First-principles data

Pt3SeS5 (space group R3), two-dimensional structure, 1 layer
functional: r2SCAN+rVV10
remark: doubtful
conduction band minimum below the vacuum level: 4.71 eV

HfNCl, sheet
functional: DFT (LDA)
conduction band minimum below the vacuum level: 4.75 eV

BiSeI (space group Pnma), (010) facet, 6.3 Å film
functional: HSEsol
conduction band minimum below the vacuum level: 4.03 eV
lab value: BiSeI (Pnma): electron affinity = 4.1 eV (film, UPS ionisation energy minus the measured optical gap)

Sn2CGe (space group R3m), (11-20) facet, 4.0 Å film
functional: DFT-PBE
conduction band minimum below the vacuum level: 4.00 eV

HfSnO4 (space group P21/c), (001) surface, 8.1 Å film
functional: DFT-PBEsol
conduction band minimum below the vacuum level: 4.44 eV

BP, (110)-cut slab, about 11 Å thick, with As for the outermost P
functional: DFT (LDA)
conduction band minimum below the vacuum level: 5.22 eV

In4GaSb5 (space group Imm2), (100) surface, 6.8 Å film
functional: DFT-PBEsol
conduction band minimum below the vacuum level: 4.50 eV

Al6SbAs5 (space group P31m), (10-10) surface, 6.1 Å film
functional: HSE06@PBE
conduction band minimum below the vacuum level: 4.25 eV

Al3P2As (space group P3m1), (11-20) facet, 5.9 Å film
functional: AM05
conduction band minimum below the vacuum level: 4.97 eV

diamond cubic Si (space group Fd-3m), (111) surface, 12.6 Å film, hydrogen-capped
functional: DFT-PBE
conduction band minimum below the vacuum level: 3.78 eV

ordered Hf0.5Ti0.5CoSb (space group R3m), (11-20) facet, 4.2 Å film
functional: DFT-PBEsol
conduction band minimum below the vacuum level: 3.96 eV

ordered In0.5Al0.5P (space group Cm), (010) facet, 4.0 Å film
functional: HSE06@PBE
conduction band minimum below the vacuum level: 3.40 eV

AlBAs2 (space group R3m), (11-20) surface, 5.5 Å film
functional: DFT-r2SCAN
conduction band minimum below the vacuum level: 3.84 eV

α-Sn (space group Fd-3m), (111) facet, 3.8 Å film, hydrogen-capped
functional: DFT-r2SCAN
conduction band minimum below the vacuum level: 4.20 eV

GeSi5 (space group I-4m2), (100) facet, 3.9 Å film, hydrogen-capped
functional: DFT-PBE
conduction band minimum below the vacuum level: 2.80 eV

TaRhS4, two-dimensional structure
functional: DFT-PBE
conduction band minimum below the vacuum level: 5.42 eV